Within DFT (PBE), cubic MnNiO2 (Fd-3m) (remark: not the ground state) is found to have a cell volume per atom of 10.1 Å³ per atom.
Within PET-MAD-S 1.6 (machine-learned potential), trigonal YSc2N3 (P-3m1) is found to have a G_VRH of 144.1 GPa, a Young's modulus (Voigt–Reuss–Hill average) of 337.4 GPa, a C11 of 355.5 GPa, a C12 of 78.66 GPa, a C13 of 72.24 GPa and a C33 of 382.0 GPa.
Within DFT (PBE), monoclinic Mg4ZnSe5 (C2/m) is found to have a reciprocal of the direction-averaged inverse hole effective mass of 0.528 m₀, a G_VRH of 39.48 GPa, a Young's modulus (Voigt–Reuss–Hill average) of 97.88 GPa, a Poisson's ratio from the Hill-averaged bulk and shear moduli of 0.240 and an aggregate compressional wave velocity VP of 5.064 km/s.
Co3Se4 (Fd-3m) (on the lattice of Co3S4) was studied in DFT (PBE), where its DOS near EF (about ±0.4 eV) equals 0.487 states/eV per atom.
cubic titanium(IV) oxide (Fm-3m) (with the lattice vectors of HfO2) was studied in SevenNet-l3i5 (machine-learned potential), where its C11 equals 455.7 GPa, its C12 equals 8.74 GPa and its C44 equals -11.61 GPa.
Within PET-OMAD-S (machine-learned potential), orthorhombic SnSiO4 (Cmmm) ((001) biaxial strain, ε∥ = +2.4%, ε⊥ = 0) (remark: without LO-TO splitting) is found to have a highest phonon wavenumber at q = 0 (without LO–TO splitting) of 760 1/cm.
Within DFT-LDA, orthorhombic CoPtGeSi (Pmn21) is found to have a cell volume per atom of 13.6 Å³ per atom.
Within DFT-LDA, Ga4TeSe3 (P3m1) is found to have an E_f of -0.49 eV/atom.
Within HSEsol, berthierite (FeSb2S4) (under 4 GPa) (remark: doubtful: the k-points may have missed a band edge, or a crossing of bands) is found to have a calculated Eg of 1.36 eV.
rhombohedral Sc2LuAlO6 (R3) was studied in MACE-MPA-0 (machine-learned potential), where its wavenumber of the lowest-lying optical phonon at the Brillouin zone centre (negative if imaginary) equals 158.3 1/cm.
cubic MnIn2O4 (Fd-3m) (biaxial ε∥ = -1.5%, (001) plane) was studied in PBE+U, where its calculated Eg equals 0.94 eV.
trigonal NbVN2 (P3m1) was studied in DFT (PBE) (remark: without LO-TO splitting), where its highest phonon wavenumber at q = 0 (without LO–TO splitting) equals 621 1/cm.
Within PBE+U, Cs3NaFe2F8 (C2) is found to have a cell parameter a of 11.33 angstrom, a unit cell dimension b of 6.195 angstrom, a c-axis lattice parameter of 7.651 angstrom and a cell angle beta (conventional cell) of 92.40 deg.
normal spinel magnesium orthostannate was studied in DFT (PBEsol) (remark: doubtful: it includes the strain energy of another functional's geometry), where its E_f equals -2.35 eV/atom.
Experiment gives MnO2 (P42/mnm) an ordered moment of 2.34 μB (for Mn). cubic manganese(IV) oxide (Fd-3m) (magnetic moments reversed on every other (001) plane) was studied in DFT (PBEsol), where its max. atomic spin moment ms equals 2.647 μB and its E − EFM (FM-initialized reference) equals -14.21 meV per Mn atom.
Within PET-OMAD-S (machine-learned potential), monoclinic Nb2AsP (Cm) (-2% axial strain in the [100] direction) is found to have an elastic strain energy of 3.529 meV/atom and a uniaxial normal stress (compression negative) of -3.437 GPa.
Within DFT (PBE), tetragonal LaZnPO (P4/nmm) is found to have a me* of 0.26 m₀.
Within DFT-LDA, SnWS2Se2 (Cm) (remark: doubtful: it includes the strain energy of another functional's geometry) is found to have an E_f of -0.37 eV/atom.
Within MACE-MPA-0 (machine-learned potential), monoclinic SiGe (Cm) (biaxial ε∥ = -1.6%, (010) plane) is found to have a wavenumber of the lowest-lying optical phonon at the Brillouin zone centre (negative if imaginary) of 98.30 1/cm.
monoclinic Ga3AlO6 (Cm) ((001) biaxial strain, ε∥ = +1.6%, ε⊥ = 0) was studied in DFT (PBEsol), where its average nearest-neighbor distance equals 1.850 angstrom, its minimum distance from Ga to its nearest neighbors equals 1.836 angstrom and its longest Ga–neighbour distance in the first coordination sphere equals 2.119 angstrom.
Cs2BiSbO4 (P1) was studied in PBE+D3, where its reciprocal of the direction-averaged inverse hole effective mass equals 3.465 m₀ and its total energy with respect to the C2 configuration with 100% unlike-atom pairs equals 0.990 meV/atom.
Hf2N2O (I4/mmm) was studied in DFT (PBEsol) (remark: without LO-TO splitting), where its highest phonon wavenumber at q = 0 (without LO–TO splitting) equals 811 1/cm.
In experiments on unstrained CaTiO3 (perovskite), the static permittivity is 170 (ceramic, microwave, about 7 GHz). Within DFT (PBEsol), tetragonal calcium titanium trioxide (P4mm) (with the lattice vectors of SrTiO3) (remark: doubtful: two programs disagree under PBEsol) is found to have an ε(0) of 277.7.
A sheet of GaTe (on the lattice of GaSe) was studied in PBEsol+D3, where its reciprocal of the direction-averaged inverse hole effective mass equals 0.168 m₀.